In$_4$GaAs$_4$Sb (Cm) by PBEsol -> calculated energy band gap 0.0 eV
MgCd$_3$B$_8$ (magnesium cadmium boride) (P6/mmm) by HSE06 (remark: doubtful: it includes the strain energy of another functional's geometry) -> formation energy from the elements 0.4 eV/atom
Sb$_2$SeTe$_2$ (P2$_1$/m), two-dimensional (2D) nanosheet, 1 layer thick by rVV10 -> cleavage energy 0.4 J m-2
LuHOSe(100) surface (P2$_1$/m), d$_{slab}$ = 10.1 Å by PBEsol -> surface energy γ 0.5 J m-2
Ta$_5$Nb$_3$C$_4$ (tantalum niobium carbide) (Cm) by PBEsol -> D(E) averaged from about 0.4 eV below to about 0.4 eV above E$_F$ 0.366 states/eV per atom
chalcopyrite CuGaSe2 (I-42d), Ti substituting for Ga, 1 in 8 by r²SCAN -> length of lattice vector a 5.604 angstrom, c-axis length 11.18 angstrom, average nearest-neighbor distance at the 4-coordinate dopant site 2.483 angstrom, atomic volume change ΔΩ/Ω$_0$ 0.562 %
Hg3SeTe2 (P3m1) by r²SCAN -> length of lattice vector a 4.561 angstrom, c-axis length 22.31 angstrom
Nb4NiP (P4/mcc), (101) surface, 7.7 Å film by HISS -> D(E) averaged from about 0.2 eV below to about 0.2 eV above E$_F$ 0.659 states/eV per atom
Sr$_3$GeO (Imma) by PBEsol -> B$_0$ 50 GPa
RbTlBr3 (R-3), Cs substituting for Rb, 1 in 6 by CAM-B3LYP (remark: doubtful) -> calculated largest gap near E$_F$ 4.428 eV
Ta-Rh-Co-Zn compound TaRhCoZn (F-43m) by LDA -> D(E) averaged from about 0.2 eV below to about 0.2 eV above E$_F$ 0.882 states/eV per atom, ⟨v$_F$⟩ 2.508 10⁵ m/s, maximum local spin moment 0.000 μ_B
inverse Heusler Fe2CoSi (F-43m) by r²SCAN -> magnetic moment per atom 1.3 Bohr magnetons per atom [lab value: saturation moment per atom 1.22 μB (polycrystal, 5 K, SQUID magnetometry at 5 T)]
Ti$_2$PS$_2$ (R-3m) by rVV10 -> c$_{33}$ 66.99 GPa, c$_{44}$ 16.48 GPa, polycrystalline Poisson's ratio ν (Hill average) 0.259
U-Pd-In compound U$_2$Pd$_2$In (P4/mbm), (100)-oriented surface, d$_{slab}$ = 3.7 Å by r²SCAN -> D(E) averaged from about 0.2 eV below to about 0.2 eV above E$_F$ 1.314 states/eV per atom, DOS spin polarization near E$_F$ 30.19 %, maximum local spin moment 2.789 μ_B
Sr-Au-Al-Sn compound Sr$_2$Au$_4$AlSn$_3$ (P-4m2), neutral Sr monovacancy, 30-atom simulation cell by WC -> D(E) averaged from about 0.4 eV below to about 0.4 eV above E$_F$ 0.427 states/eV per atom
Nb-Au compound Nb$_5$Au (Cmmm), (100)-oriented surface, d$_{slab}$ = 6.9 Å by PBEsol -> work function Φ 4.6 eV
V-Pd-Au compound VPdAu (I4mm) by PBEsol -> length of lattice vector a 2.751 angstrom, c-axis length 11.68 angstrom, mass per unit volume 13.31 g/cm^3, ⟨d$_{NN}$⟩ 2.663 angstrom, minimum nearest-neighbour distance 2.624 angstrom
Mn-Fe-Al compound MnFeAl$_2$ (Cmcm), (110)-oriented surface, d$_{slab}$ = 8.1 Å by PBEsol -> surface energy γ 2.0 J m-2
Sr$_3$Mn$_2$O$_7$ (strontium manganese oxide) (I4/mmm) by r2SCAN+rVV10 (remark: not the ground state) -> maximum local spin moment 2.556 μ_B
Ba-Cu-Al compound BaCu$_2$Al$_3$ (Cmcm), neutral Ba monovacancy, 24-atom simulation cell by r²SCAN -> D(E) averaged from about 0.4 eV below to about 0.4 eV above E$_F$ 0.317 states/eV per atom
Zr$_2$N (zirconium nitride) (P-3m1), (10-10)-oriented surface, d$_{slab}$ = 14.1 Å by PET-OMat-S (machine-learned potential) -> surface energy γ 1.9 J m-2
GaAlAs2 (P1) by PBEsol -> length of lattice vector a 4.013 angstrom, b-axis length 6.952 angstrom, c-axis length 10.60 angstrom
TiRuGe (titanium ruthenium germanide) (Pnma), neutral Ru-on-Ti antisite, 24-atom simulation cell by r²SCAN -> D(E) averaged from about 0.4 eV below to about 0.4 eV above E$_F$ 0.515 states/eV per atom
Hf$_2$ZrMo$_3$N$_6$ (hafnium zirconium molybdenum nitride) (P-62m) by PET-OMat-S (machine-learned potential) (remark: without LO-TO splitting) -> maximum zone-center phonon frequency (no LO-TO splitting) 597 1/cm
PbCd$_5$S$_3$Se$_3$ (Cm), neutral Cd monovacancy (site 3 of 5), 36-atom simulation cell by r2SCAN0 (remark: doubtful) -> calculated largest gap near E$_F$ 1.435 eV, calculated energy of the lowest unoccupied state relative to the highest occupied state 1.435 eV
Sn$_2$SSe$_3$ (Pmn2$_1$), two-dimensional (2D) nanosheet, 1 layer thick by r2SCAN+D3(BJ) (remark: doubtful) -> IP 6.3 eV
Ti-Ta-Nb compound TiTa$_2$Nb$_2$ (C2/m) by HISS -> calculated energy band gap 0.0 eV
Zr-Ru-Ir-Al compound ZrRuIrAl (F-43m) by PBEsol -> G$_H$ 110.8 GPa, polycrystalline Young's modulus (Hill) 285.3 GPa, c$_{11}$ 375.9 GPa, c$_{12}$ 148.0 GPa, c$_{44}$ 108.7 GPa, polycrystalline Poisson's ratio ν (Hill average) 0.288
CsRbCuAuCl$_6$ (I-4m2) by r²SCAN -> E$_{mix}$ (ref. Cs$_2$CuAuCl$_6$ and Rb$_2$CuAuCl$_6$, both I4/mmm) 1.526 meV per atom
Sc$_3$ZrN$_4$ (scandium zirconium nitride) (Cmmm), O-on-N substitution (next to 4 Sc and 2 Zr), substitution level 1/16 by r²SCAN -> D(E) averaged from about 0.4 eV below to about 0.4 eV above E$_F$ 0.179 states/eV per atom
CsCeS$_2$ (cesium cerium sulfide) (R-3m), (11-20)-oriented surface, d$_{slab}$ = 4.2 Å by rMS-RPBEl -> electron affinity χ 2.0 eV
L12 uranium trialuminide(111) surface, d$_{slab}$ = 9.7 Å by PBEsol+SOC (remark: not the ground state; doubtful) -> surface energy γ 1.7 J m-2